Calculated properties

PET-OMat-S (machine-learned potential) run on FeMn2 (space group P-3m1) finished: frequency of the lowest Γ-point optical mode (negative values denote imaginary frequencies) = 104.1 cm^-1
EAM (force field) run on Co2Ni3Cu2 (space group Cm), -0.8% uniaxial strain along [001] finished: volume = 11.2 Å³ per atom
DFT (r2SCAN) run on zirconium orthogermanate (ZrGeO₄) (space group No. 119), +3% biaxial strain parallel to (110) finished: volume = 12.7 Å³ per atom; vs expt.: unstrained ZrGeO4 (I41/a): volume 10.41 Å³/atom (diffraction)
DFT (PBEsol) run on alpha-quartz silicon(IV) oxide (remark: doubtful) finished: hole effective mass (harmonic mean over directions) = 3.308 m₀
DFT (PBEsol) run on ZrW₂NbC₄ (space group No. 25), at a pressure of 5 GPa finished: volume = 11.0 Å³ per atom
DFT (r2SCAN) run on Sr₂HfSnO₆ (space group No. 123) finished: ΔEf = -3.04 eV/atom
DFT (PBE) run on Mn₅Zn₅B₂ (space group No. 5) finished: ΔEf = 0.29 eV/atom
SCAN run on Al₄SbAs₃ (space group No. 215), [001] axis strained uniaxially by -3% finished: hole effective mass (harmonic mean over directions) = 0.214 m₀
GW (G0W0 from PBEsol) run on AlInO₃ (space group No. 194) finished: calculated VBM–CBM gap = 3.79 eV
DFT (PBEsol) run on HgZnSSe (space group No. 156) finished: Voigt–Reuss–Hill shear modulus = 20.78 GPa, Young's modulus (Voigt–Reuss–Hill average) = 56.06 GPa, c11 = 88.14 GPa, c12 = 49.25 GPa, c13 = 42.53 GPa
r2SCAN+SOC run on NaLaHf₂O₆ (space group No. 123), at a pressure of 12 GPa finished: volume = 12.9 Å³ per atom
DFT (PBEsol) run on MgPb (space group No. 51), (001) in-plane biaxial strain of +3%, no out-of-plane cell relaxation finished: ⟨dNN⟩ = 3.232 Å, shortest center-to-vertex distance in the Mg coordination polyhedron = 3.232 Å, maximum first-shell Mg–neighbour separation r_max = 3.857 Å
WC run on Hg₄Zn₄S₅Se₃ (space group No. 8) finished: conduction-band effective mass = 0.07 m₀
rigid-ion Morse (force field) run on wurtzite zinc monoxide (space group No. 186), +3% biaxial strain parallel to (11-20) finished: volume = 11.9 Å³ per atom; vs expt.: unstrained ZnO (P63mc): volume 11.90 Å³/atom (298 K, diffraction)
DFT (PBE) run on Ag₃AuCl₄ (space group No. 215) finished: conduction-band effective mass = 0.25 m₀
DFT (LDA) run on MoSnS₄ (space group No. 10) (remark: doubtful: it includes the strain energy of another functional's geometry) finished: ΔEf = -0.56 eV/atom
DFT (PBEsol) run on MnFePd₆ (space group No. 123), +0.75% biaxial strain parallel to (001) finished: net spin moment = 1.09 μB per atom
HSE06@PBE run on PbHfO₂S (space group No. 123), at a pressure of 3 GPa finished: calculated minimum direct energy gap = 2.074 eV
GW (G0W0 from PBE) run on ScGe₂SbTe₅ (space group No. 156), at a pressure of 4 GPa (remark: doubtful: the step to a band edge, which was taken from another method's bands, may not hold here) finished: calculated minimum direct energy gap = 0.261 eV
HSE06@PBE run on Cs3Sb2I9 (space group P-3m1), +0.8% biaxial strain in the (0001) plane finished: calculated minimum direct energy gap = 2.036 eV
MACE-MPA-0 (machine-learned potential) run on Ba₂Sn₂Se₃Te₃ (space group No. 187) (remark: without LO-TO splitting) finished: highest-frequency Γ mode without LO–TO splitting = 173 cm^-1
LDA+U run on MnPTe₃ (space group No. 5) finished: net spin moment = 0.02 μB per atom
DFT (PBE) run on RbVCl₃ (space group No. 194) (remark: without LO-TO splitting) finished: highest-frequency Γ mode without LO–TO splitting = 324 cm^-1
hybrid DFT (HSE06) run on zinc-blende aluminium nitride finished: calculated minimum direct energy gap = 5.510 eV; vs expt.: AlN (F-43m): smallest direct gap 5.93 eV (film, spectroscopic ellipsometry)
DFT (PBEsol) run on ZrNb₃ (space group No. 65), -2.4% biaxial strain parallel to (001) finished: maximum first-shell Zr–neighbour separation r_max = 3.464 Å, out-of-plane strain normal to (001) = 3.533 %
DFT (r2SCAN) run on CdMgC2S6 (space group R-3), -0.5% biaxial strain in the (0001) plane finished: unit-cell edge length a = 5.910 Å, length of lattice vector c = 18.99 Å, calculated density = 3.062 g cm⁻³, ⟨dNN⟩ = 1.891 Å, shortest center-to-vertex distance in the Mg coordination polyhedron = 2.582 Å, maximum first-shell Mg–neighbour separation r_max = 2.582 Å
rev-vdW-DF2 run on Pt₂ZnSn (space group No. 216), at a pressure of 12 GPa (remark: without LO-TO splitting) finished: highest-frequency Γ mode without LO–TO splitting = 172 cm^-1
DFT (PBE) run on Cd₂SeTe (space group No. 156) finished: volume = 33.0 Å³ per atom
GW (G0W0 from PBE) run on rock-salt lithium chloride (space group No. 225) finished: calculated VBM–CBM gap = 9.24 eV; vs expt.: optical gap 8.6 eV (lowest absorption peak)
DFT (PBE) run on BiCu3S3 (space group R-3), -0.8% biaxial strain in the (0001) plane finished: calculated VBM–CBM gap = 0.63 eV; vs expt.: unstrained BiCu3S3 (P212121): optical gap 1.4 eV (direct forbidden Tauc fit, optical absorption)
PET-OMat-S (machine-learned potential) run on wurtzite gallium mononitride (space group No. 186), -0.75% biaxial strain parallel to (0001) finished: elastic strain energy = 1.694 meV per atom, average of the two in-plane principal stresses (tension taken as positive) = -3.131 GPa
GW (G0W0 from PBEsol) run on rutile TiO2 (space group P42/mnm), -1.2% biaxial strain in the (001) plane finished: calculated VBM–CBM gap = 3.23 eV; vs expt.: unstrained TiO2 (rutile, P42/mnm): band gap 3.0 eV (bulk)